{"compound": "Hf3SnS8", "space_group": "#10", "method": "GLLB-SC", "remark": "doubtful", "electron effective mass [m0]": 0.45}
{"compound": "palladium diselenide (PdSe2)", "space_group": "#205", "system": "-1.5% biaxial strain in (111), no Poisson relaxation", "method": "PBE", "DOS within ~0.4 eV of E_F [states/eV per atom]": 0.555, "strain energy [meV per atom]": 5.552, "avg. in-plane stress (+ = tension) [GPa]": -2.994}
{"compound": "Ni5CuAl6", "space_group": "#65", "method": "MACE-MPA-0 (machine-learned potential)", "incompressibility [GPa]": 165}
{"compound": "CdZnTe2", "space_group": "#160", "method": "PBE+U", "cell volume per atom [Å³ per atom]": 33.0}
{"compound": "PZT 50/50 (Pb2ZrTiO6)", "space_group": "#107", "system": "pressure: 5 GPa", "method": "MACE-MPA-0 (machine-learned potential)", "cell volume per atom [Å³ per atom]": 13.5}
{"compound": "Hf2Ni", "space_group": "#140", "method": "PBEsol", "DOS within ~0.2 eV of E_F [states/eV per atom]": 0.947}
{"compound": "β-Y2Si2O7", "space_group": "C2/m", "method": "PET-OMAD-S (machine-learned potential)", "remark": "without LO-TO splitting", "ω_max(Γ) [cm⁻¹]": 1053}
{"compound": "LaNbO4", "space_group": "P21", "observed": "LaNbO4 (C2/c): volume = 13.85 Å³/atom (diffraction)", "method": "PBEsol", "cell volume per atom [Å³ per atom]": 12.9}